Computed values

VTi4Th2Ca2RbO16 (No. 14); r2SCAN meta-GGA; mean surface energy of the equilibrium shape 0.62 J/m²; share of the equilibrium shape on its main form of face 65 %; flatness of the equilibrium shape 3.57; elongation of the equilibrium shape 1.02; sphericity of the equilibrium shape 0.70; formation energy of a 5 nm particle -3.316 eV per atom
Be5Pd2Rh4 (No. 139); r2SCAN meta-GGA; net magnetic moment 0.00 μB per atom
PdSrBN (No. 129); r2SCAN meta-GGA; shear modulus 57 GPa; Young's modulus 146 GPa
Ti4ZrScZn12O7N11(010) surface (No. 7); RPBE; adsorption energy of C by RPBE 3.74 eV
Yb3SiO (Pnma), (012) surface; r2SCAN+rVV10; surface energy 1.40 J/m²
β-MoMgO4; r2SCAN+rVV10; calculated least direct gap 4.12 eV [observed: band gap = 4.97 eV (single crystal, optical absorption edge)]
GaRbF3 (No. 129); r2SCAN meta-GGA; volume 16.8 Å³ per atom
CuHf2Si2PSe (No. 129); r2SCAN+rVV10; volume 16.2 Å³ per atom
Mg3SbN (Pm-3m); r2SCAN+rVV10; density 4.27 g/cm³; energy above competing phases -55 meV/atom; cohesive energy 3.39 eV/atom
GaZnNi20V6 (No. 11); r2SCAN meta-GGA; density 8.70 g/cm³; energy above competing phases 29 meV/atom; cohesive energy 4.69 eV/atom; states at Fermi level 0.57 per eV per atom
Cu2RhLa2 (No. 63); r2SCAN meta-GGA; density 7.67 g/cm³; energy above competing phases 16 meV/atom; cohesive energy 4.64 eV/atom; states at Fermi level 0.57 per eV per atom
AlLiSi7C8 (No. 8); r2SCAN+rVV10; shear modulus 183 GPa; Young's modulus 425 GPa
MgCu2SiSe4 (No. 31); HSE06 hybrid DFT; net magnetic moment 0.00 μB per atom
Sr12Ge3SiO8 (I23); r2SCAN meta-GGA; net magnetic moment 0.00 μB per atom
CdCu2SiS4 (No. 2); r2SCAN+rVV10; volume 19.8 Å³ per atom [observed: CdCu2SiS4 (Pmn21): volume = 19.24 Å³/atom (diffraction)]
WSc2B3(010) surface (No. 63); r2SCAN meta-GGA; work function 3.29 eV